As2S2Se, P replacing As (site 2 of 2) in a sheet, 1 out of 8 by HISS -> computed widest gap near the Fermi level 3.370 eV, computed gap between filled and empty levels 3.370 eV
TiAg2K2S4 [C222] by optPBE-vdW -> computed widest gap near the Fermi level 1.647 eV, computed gap between filled and empty levels 1.647 eV
ordered Cd0.6Zn0.4S [C2], P replacing S (site 2 of 3), dopant: P, 6.67% by DFT-HSE06 -> computed widest gap near the Fermi level 2.139 eV, computed gap between filled and empty levels 0.000 eV
Ga2Al3N5 [C2/m], neutral O interstitial, 40-atom cell by DFT-HSE06 -> computed widest gap near the Fermi level 4.087 eV, computed gap between filled and empty levels 4.087 eV [observed: Al0.6Ga0.4N (alloy, wurtzite, P63mc): band gap = 4.72 eV (film, 295 K, optical transmission)]
ordered Ba0.5Ca0.5S [P63/mmc], Y replacing Ca, 1 out of 8 by DFT-HSE06 (remark: doubtful: the k-mesh, or the interpolation on it, may be too coarse) -> computed widest gap near the Fermi level 2.810 eV
Cd2OS [P3m1], N replacing O, dopant: N, 25% by DFT-HSE06 -> computed widest gap near the Fermi level 0.709 eV, computed gap between filled and empty levels 0.000 eV
Al2AsSb [Pm] by LMBJ -> computed widest gap near the Fermi level 1.234 eV, computed gap between filled and empty levels 1.234 eV
PbNiK2N6O12 [Fm-3] by DFT-HSE06 -> computed widest gap near the Fermi level 3.198 eV, computed gap between filled and empty levels 3.198 eV, largest spin moment on one atom 1.634 μB
YAcNa2S4 [P2/m], neutral Ac vacancy defect, periodic cell with 32 atoms by DFT-HSE06 -> computed widest gap near the Fermi level 2.487 eV, computed gap between filled and empty levels 0.000 eV, net spin moment of the cell 3 μB, largest spin moment on one atom 0.492 μB
AlBr4 [P-1] by SCAN0 -> computed widest gap near the Fermi level 4.424 eV, computed gap between filled and empty levels 4.424 eV
Cd4BeTe5 [Cm], Sb replacing Te (next to 1 Be), 1 out of 15 by BEEF-vdW -> computed widest gap near the Fermi level 0.824 eV, computed gap between filled and empty levels 0.000 eV
ScSiSe3, free-standing 2D crystal by HISS -> computed widest gap near the Fermi level 2.642 eV, computed gap between filled and empty levels 2.642 eV